Mg₄SiGeO₈ (F4̄3m); r2SCAN; mean atomic volume: 9.7 Å^3/atom
ordered Zn₀.₅Cd₀.₅O (P4/mmm), +1.2% uniaxial strain along [001]; r2SCAN; mean atomic volume: 11.6 Å^3/atom
La₃AlS (Pm3̄m); LDA (remark: without LO-TO splitting); highest Γ-point phonon frequency: 382 cm-1
La₄Sc (I4/m); PBEsol; mean atomic volume: 31.6 Å^3/atom
WIr₄Al₃ (P4/mmm), on the lattice of WCu4Al3; r2SCAN; bulk resistivity at room temperature: 6.3 μΩ-cm
OsHCl₆ (C2/m), at 2 GPa; HSE06; largest local spin magnetic moment μ_spin: 1.749 μ_B
wolframite-type magnesium tungstate, +2% biaxial strain in the (001) plane; PET-OMAD-S (machine-learned potential); lowest Γ-point phonon frequency excluding acoustic modes (imaginary reported as negative): 90.68 cm-1
ordered Mo₀.₃₇₅W₀.₆₂₅ (I4̄m2); PBEsol; bulk resistivity at room temperature: 5.8 μΩ-cm
Pb3Sn3SeS5 (Cm), -0.75% biaxial strain in the (100) plane; PBEsol; lowest Γ-point phonon frequency excluding acoustic modes (imaginary reported as negative): 45.40 cm-1
GaAl₂As₂P (Cm); evGW0@r2SCAN; calculated smallest direct gap: 2.367 eV
BaCa₂P₂ (P3̄m1), +1.5% uniaxial strain along [11-20]; SCAN; strain energy per atom: 1.404 meV/atom; σ (uniaxial, tension positive): 0.908 GPa
MgZrCuZn (F4̄3m); HSE06; calculated band gap: 0.00 eV
PdTl2F6 (Fm-3m), -2.25% uniaxial strain along [110], other dimensions held; PBEsol; strain energy per atom: 0.899 meV/atom; σ (uniaxial, tension positive): -0.771 GPa
layered LCO (R3̄m), +2.4% uniaxial strain along [1-100]; r2SCAN; mean atomic volume: 8.0 Å^3/atom; vs expt.: unstrained LiCoO2 (R-3m): volume 8.06 Å³/atom (diffraction)
CaHgCl₂ (R3̄m), +2.25% shear strain between [0001] and [11-20]; LC-ωPBE; calculated band gap: 7.63 eV
Al₂TeSe₄ (I4/m), -3% uniaxial strain along [110], other dimensions held; GW (G0W0@HSE06); calculated smallest direct gap: 3.071 eV
TiRu₂In (Fm3̄m); rev-vdW-DF2; mean atomic volume: 15.7 Å^3/atom
CaLuZn₄ (F4̄3m); r2SCAN; bulk resistivity at room temperature: 17.3 μΩ-cm
LuY₄ (I4/m), on the lattice of LaY4; rVV10; calculated band gap: 0.00 eV
calcium thiogallate (Cccm); PBEsol (remark: without LO-TO splitting); highest Γ-point phonon frequency: 405 cm-1
LiMgPtSb (F4̄3m); PBEsol; heat of formation: -0.62 eV/atom
AgInTe2 (I-42m), +1% biaxial strain in the (110) plane, other dimensions held; DD-r2SCANH; calculated smallest direct gap: 1.928 eV; vs expt.: unstrained AgInTe2 (I-42d): smallest direct gap 1.12 eV (300 K, absorption)
Hf2SnS3Se3 (P3m1), -1.5% biaxial strain in the (0001) plane; vdW-DF-C09 (remark: doubtful: the gap is so narrow that the bands may be crossed or inverted); calculated smallest direct gap: 1.175 eV
Rb₅NaO₂Te (P4/mmm); PBEsol; elastic tensor component C44: 5.20 GPa; Poisson's ratio from the Hill-averaged bulk and shear moduli: 0.328; longitudinal sound speed in the polycrystalline material: 2.965 km/s; aggregate shear-wave velocity V_S: 1.499 km/s; Debye characteristic temperature from elastic data: 153.4 K
Nb₁₀ReNi (I4/mmm); MACE-MPA-0 (machine-learned potential) (remark: without LO-TO splitting); highest Γ-point phonon frequency: 231 cm-1
FeCu₂Sn₄ (I4/mmm); HSE06; calculated band gap: 0.00 eV
Ca3SnF2 (Cmcm), +1.6% biaxial strain in the (001) plane, other dimensions held; WC; strain energy per atom: 3.340 meV/atom; mean in-plane stress σ_∥ (positive = tensile): 1.440 GPa
Sr2SiGeO6 (Fm-3m); DD-r2SCANH; calculated band gap: 4.46 eV
ordered AlAs₀.₅Sb₀.₅ (R3m), +3% uniaxial strain along [0001], other dimensions held; LDA; calculated band gap: 0.18 eV
ordered Sc₀.₅Ga₀.₅N (P3m1), -3% uniaxial strain along [1-100]; r2SCAN; mean atomic volume: 12.8 Å^3/atom
MgYPdAg (R3m), on the lattice of MgLaPdAg; PBEsol; D(E) averaged from about 0.2 eV below to about 0.2 eV above E_F: 0.605 states/eV per atom; mean carrier speed at the Fermi energy: 5.384 10⁵ m/s; direction-averaged Drude plasma frequency: 5.213 eV; in-plane Drude plasma frequency: 5.820 eV; Drude plasma energy ħω_p along the c axis: 3.713 eV; direction-averaged ρλ: 12.48 10⁻¹⁶ Ω m²
Sr2SbH (P4/nmm); LDA; m_e*: 0.52 m0